- Na3TeF (#221): DFT-r2SCAN volume 20.3 Å^3/atom
- Ca2CoAlCr2O8 (#14): DFT-r2SCAN volume 9.8 Å^3/atom
- Ni2InSnO6 (nickel indium tin oxide) (#146): DFT-r2SCAN volume 10.8 Å^3/atom
- In4AlAs5 (C2): DFT-HSE06 volume 27.2 Å^3/atom
- Mg2GeTe4 (#82): r2SCAN+rVV10 volume 32.7 Å^3/atom
- Heusler LaAg2In: DFT-PBEsol volume 22.4 Å^3/atom; vs experimental value: volume 22.90 Å³/atom (diffraction)
- RbBa3Ir6O19 (R3): DFT-r2SCAN volume 14.6 Å^3/atom
- Hf2SnO6 (hafnium tin oxide) (#136): DFT-HSE06 volume 12.4 Å^3/atom
- Mg2IrSi (P63/mmc): DFT-r2SCAN volume 16.6 Å^3/atom
- CsHf4Ti2Si10Te2 (#38): r2SCAN+rVV10 volume 18.7 Å^3/atom
- Na2Zn3Sn2S8 (sodium zinc tin sulfide) (#7): DFT-r2SCAN volume 23.8 Å^3/atom
- Cs3NbSe4 (cesium niobium selenide) (#62): DFT-HSE06 volume 41.2 Å^3/atom; vs experimental value: volume 39.27 Å³/atom (293 K, diffraction)
- ordered Ga0.5Al0.5N (#26): r2SCAN+rVV10 volume 10.8 Å^3/atom
- Cs2BaZn4Ga4Sb8O32 (#3): DFT-r2SCAN volume 12.8 Å^3/atom
- rooseveltite (BiAsO4): r2SCAN+rVV10 volume 13.3 Å^3/atom; vs experimental value: volume 13.35 Å³/atom (diffraction)
- Se8S (C2): DFT-r2SCAN volume 29.1 Å^3/atom
- Li2Hf3Te7 (R3): r2SCAN+rVV10 volume 28.9 Å^3/atom
- Co21Cu6Al25Ge2 (cobalt copper aluminum germanide) (#65): DFT-r2SCAN volume 11.7 Å^3/atom
- SiO2 (#36): r2SCAN+rVV10 volume 16.7 Å^3/atom; vs experimental value: volume 16.90 Å³/atom (150 K, diffraction)
- Sc-Ga-Al compound ScGa3Al2 (#123): DFT-r2SCAN volume 16.8 Å^3/atom
- ordered YTe0.5Se0.5 (#166): r2SCAN+rVV10 volume 26.3 Å^3/atom
- CoVO4 (cobalt vanadium oxide) (#62): r2SCAN+U volume 10.5 Å^3/atom
- CuIn3Se5 (copper indium selenide) (#4): r2SCAN+rVV10 volume 26.7 Å^3/atom
- CuCrO2 (P63/mmc): r2SCAN+U volume 10.9 Å^3/atom; vs experimental value: volume 10.92 Å³/atom (diffraction)